Calculations on Ru₃NbB (space group Pm-3m) (non-spin-polarized) with r²SCAN yield a volume of 13.3 Å³/atom.
With r2SCAN+rVV10, we obtain for AlRbS₂ (space group C2/c) a volume of 27.5 Å³/atom.
Calculations on Co₂USi₂ (space group I4/mmm) (non-spin-polarized) with r²SCAN yield a volume of 14.0 Å³/atom.
With PBE, we obtain for TaTiC₂ (space group R-3m) a volume of 10.7 Å³/atom.
Experiment gives Li2MgPb (Fm-3m) a volume of 19.49 Å³/atom (diffraction). With r²SCAN, we obtain for Li2MgPb (space group F-43m) a volume of 20.2 Å³/atom.
Calculations on Co₂BeOF₄ (space group I4₁/amd) with r2SCAN+U yield a volume of 11.4 Å³/atom.
Calculations on L21 InPd₂Sc with PBE yield a volume of 17.9 Å³/atom.
In experiments on Ag2BaS2 (P-3m1), the volume is 23.97 Å³/atom (diffraction). With r2SCAN+rVV10, we obtain for Ag2BaS2 (space group I4/mmm) a volume of 22.3 Å³/atom.
Calculations on V2O3F (space group Cmcm) with r2SCAN+U+rVV10 yield a volume of 10.4 Å³/atom.
Experiment gives LiScSiO4 (Pnma) a volume of 10.70 Å³/atom (diffraction). With r²SCAN, we obtain for LiScSiO4 (space group Pnma) a volume of 10.7 Å³/atom.
With r²SCAN, we obtain for MnNaTe₂ (space group P-3m1) a volume of 27.1 Å³/atom.
Calculations on CsCrTe2 (space group R3m) with r²SCAN yield a volume of 32.9 Å³/atom.
Calculations on ReFeLa₂N₅ (space group P4/mmm) with r²SCAN yield a volume of 12.8 Å³/atom.
When Na5CoO2S (P4/mmm) is measured, the volume is 18.92 Å³/atom (diffraction). With r²SCAN, we obtain for Na5CoO2S (space group P4/mmm) a volume of 18.4 Å³/atom.
Calculations on SbSiSe₃ (space group R-3) with rev-vdW-DF2 yield a volume of 26.4 Å³/atom.
Calculations on SnCuCa (space group P6₃/mmc) with PBE yield a volume of 22.8 Å³/atom.